Simulation summary

formula	symmetry	system	experiment	theory	result
C₂₈H₃₀O₂S₂	P1̄	under 1 GPa pressure	-	SCAN	computed direct gap Eg,dir 0.839 eV
chalcopyrite AgInSe₂	-	uniaxial strain ∥ [001]: +2.4%	unstrained AgInSe2 (chalcopyrite, I-42d): band gap = 1.22 eV (13 K, optical absorption)	GW (G0W0@HSE06)	computed direct gap Eg,dir 0.992 eV; median optical transition energy E_med 5.078 eV
CuGaOSe	P3m1	under 10 GPa pressure	-	HSE03	computed direct gap Eg,dir 0.702 eV
Sr₃Al₃Si₂VO₁₄	P321	-	-	HSE06 hybrid DFT	computed direct gap Eg,dir 3.493 eV
MgK₂SnS₄	P4̄2m	-	-	DFT-LDA	computed direct gap Eg,dir 1.343 eV
C₆H₄N₂Se	P2₁/c	under 6 GPa pressure	-	HSE06+D3(BJ)	computed direct gap Eg,dir 3.778 eV
Cd₅OTe₄	I4̄m2	uniaxial strain ∥ [001]: -1.2%	-	HSE06 hybrid DFT	computed direct gap Eg,dir 1.302 eV
HfO₂	P3₁21	-	HfO2 (monoclinic, P21/c): smallest direct gap = 5.61 eV (powder, 300 K, diffuse reflectance)	GLLB-SC	computed direct gap Eg,dir 9.016 eV
C₇H₈N₄O	P2₁	-	-	r²SCAN+rVV10	computed direct gap Eg,dir 3.923 eV
chalcopyrite-type CuPN₂	-	(100)-plane biaxial strain: -0.8%	-	DFT-LDA	computed direct gap Eg,dir 2.154 eV
MgGa₂SnN₄	Pmm2	-3.6% strain along [010], no Poisson relaxation	-	HSE06 hybrid DFT	computed direct gap Eg,dir 1.967 eV; total energy per atom referenced to zero strain 15.87 meV per atom; uniaxial stress σ (positive in tension) -11.43 GPa
Mg₂Pb₂SSe₃	P3m1	-	-	M05-2X	computed direct gap Eg,dir 4.335 eV